Simulation summary

Within SevenNet-0 (machine-learned potential), MnNi2Al in Fm-3m is found to have a volume of 12.1 A^3/atom.

Within PBEsol, SiC in P63mc is found to have a volume of 10.3 A^3/atom. Measurements on SiC (24-layer polytype, R3m) find a volume of 10.37 Å³/atom (diffraction).

Cd2InPO2 in I4/mmm was studied in MACE-MPA-0 (machine-learned potential), where its volume equals 17.8 A^3/atom.

GaAlP2 in P3m1 (at a pressure of 1 GPa) was studied in PBE, where its volume equals 20.9 A^3/atom.

Within PBE, rock-salt CaTe (at a pressure of 0.5 GPa) is found to have a volume of 32.2 A^3/atom. In experiments on CaTe (Fm-3m) at ambient pressure, the volume is 31.93 Å³/atom (diffraction).

Within PBE, KFe2As2 in I4/mmm is found to have a volume of 19.9 A^3/atom.

InScN2 in P3m1 was studied in PW91, where its volume equals 15.3 A^3/atom.

ZrTi3Si3Ge in Pm was studied in PET-OMat-S (machine-learned potential), where its volume equals 16.0 A^3/atom.

SnO2 in P41212 (at 6 GPa) was studied in PET-OMAD-S (machine-learned potential), where its volume equals 11.8 A^3/atom. As measured, SnO2 (P42/mnm) at ambient pressure has a volume of 11.92 Å³/atom (diffraction).

TiBi in Fm-3m was studied in MACE-MPA-0 (machine-learned potential), where its volume equals 23.4 A^3/atom.

HfSSe in P3m1 (biaxially strained by +1% in the (0001) plane) was studied in vdW-DF, where its volume equals 26.2 A^3/atom.

PrBi2O4I in P4/mmm (-0.5% strain applied along the [100] axis) was studied in SevenNet-l3i5 (machine-learned potential), where its volume equals 19.9 A^3/atom. When unstrained PrBi2O4I (P4/mmm) is measured, the volume is 18.94 Å³/atom (diffraction).

Sc5InN6 in P2/m (+1.6% biaxial strain in the (001) plane) was studied in PBEsol, where its volume equals 11.7 A^3/atom.

ScGeSbTe4 in I-4m2 was studied in PBE, where its volume equals 31.0 A^3/atom.

Within PBE, InSb is found to have a volume of 36.5 A^3/atom. In the lab, it shows a volume of 34.12 Å³/atom (diffraction).

Cr3TiSi4 in R3 was studied in PBE, where its volume equals 12.8 A^3/atom.

Within MACE-MPA-0 (machine-learned potential), vacancy-ordered double perovskite Cs2SnBr6 in Fm-3m is found to have a volume of 39.5 A^3/atom.

GaAlNAs in P3m1 was studied in vdW-DF-cx, where its volume equals 17.0 A^3/atom.

Within PBE, brookite TiO2 in Pbca is found to have a volume of 11.0 A^3/atom. Measurements on TiO2 (Pbca) find a volume of 10.72 Å³/atom (diffraction).

Within rigid-ion Morse (force field), ScAlO3 in R-3c (at a pressure of 5 GPa) is found to have a volume of 9.6 A^3/atom. As measured, ScAlO3 (Pnma) at ambient pressure has a volume of 9.30 Å³/atom (293 K, diffraction).

Ag3Cu3Sn2 in Pm was studied in PET-OMAD-S (machine-learned potential), where its volume equals 16.0 A^3/atom.

Hf2SSe3 in P3m1 was studied in PBE+D3(BJ), where its volume equals 23.6 A^3/atom.

B1 CsI was studied in MACE-MPA-0 (machine-learned potential), where its volume equals 58.1 A^3/atom. Experiment gives CsI (Pm-3m) a volume of 47.62 Å³/atom (diffraction).

Zr3NbC4 in R-3m (biaxially strained by +1% in the (0001) plane) was studied in PET-OMat-S (machine-learned potential), where its volume equals 12.8 A^3/atom.

Ga2AlN3 in Cmc21 (-1.6% biaxial strain in the (001) plane) was studied in MACE-MPA-0 (machine-learned potential), where its volume equals 11.1 A^3/atom.

WMo2ReS8 in P3m1 was studied in PBE+D3(BJ), where its volume equals 17.2 A^3/atom.

Within PBE, Ca3La3Sn2 in Pmmm is found to have a volume of 33.4 A^3/atom.

Within MACE-MPA-0 (machine-learned potential), Ti6CN5 in C2/m (+2% biaxial strain in the (100) plane) is found to have a volume of 9.8 A^3/atom.

Within r2SCAN, 1T-LiVS2 (remark: not the ground state) is found to have a volume of 15.9 A^3/atom. In experiments on LiVS2 (P-3m1), the volume is 15.19 Å³/atom (diffraction).

Within SevenNet-l3i5 (machine-learned potential), MnHfO3 in R3c (+1.5% biaxial strain in the (0001) plane) is found to have a volume of 12.5 A^3/atom.

Within rigid-ion Morse (force field), Ba2SrO3 in P-3m1 (at a pressure of 1 GPa) is found to have a volume of 19.2 A^3/atom.

PtPdMn4 in R-3m was studied in PET-OMat-S (machine-learned potential) (remark: not the ground state), where its volume equals 14.9 A^3/atom.